{"compound": "digallium triselenide (Ga2Se3)", "space_group": "P2_1/m, monoclinic", "method": "r2SCAN+D4", "modulus of rigidity (G) [GPa]": 8, "Young's modulus E [GPa]": 22, "measured": "Ga2Se3 (F-43m): Young's modulus = 60.5 GPa (Berkovich nanoindentation)"}